Compound	Space group	lab value	Theory	V/N [Å³ per atom]
Ge₂Sc	Cmcm	-	DFT-PBEsol	18
MgCd2Te3	Cc	-	r2SCAN+rVV10	34
Cd3ZnSe4	P-43m	-	r2SCAN+rVV10	27
Sc2NiGa8	P4/mmm	-	DFT-r2SCAN	16
Th2Tl	I4/mcm	-	DFT-r2SCAN	31
CuNiO₂	C2/m	-	r2SCAN+U	10
BaZn2Sn2	P4/nmm	volume = 24.92 Å³/atom (diffraction)	DFT-r2SCAN	26
BaP₈	P1̄	-	DFT-r2SCAN	23
CrMgO₄	Cmcm	volume = 11.78 Å³/atom (diffraction)	DFT-HSE06	12
LaPd₄Sb₂	P4₂/mnm	-	DFT-r2SCAN	20
Pd₂PrSn₄	Pnma	-	r2SCAN+rVV10	23
B₄CrNd	Pbam	-	DFT-r2SCAN	11
Ba₃La₄O₉	R3	-	r2SCAN0	20
Ca₃CrN₃	Cmcm	volume = 15.72 Å³/atom (diffraction)	DFT-r2SCAN	15
Ca4InO5	I4/m	-	DFT-PBEsol	14
Mn5Ir	Cmmm	-	DFT-r2SCAN	14
O₉S₂Zn₃	P2₁/m	volume = 12.29 Å³/atom (diffraction)	r2SCAN+rVV10	12
Mn₂Pd₉Ta	P4/mmm	-	DFT-r2SCAN	15
BaTiNb4O13	Cmcm	-	r2SCANh	13
N₄Sc₄Ti	I4/m	-	DFT-r2SCAN	12
Ag₂CdS₄Si	I4̄2m	-	DFT-r2SCAN	22
O₂Ti₃	R3̄c	-	DFT-r2SCAN	11
Hf3GaC2	P63/mmc	-	DFT-r2SCAN	15
AgCa₂F₈La	I4/mmm	-	DFT-r2SCAN	15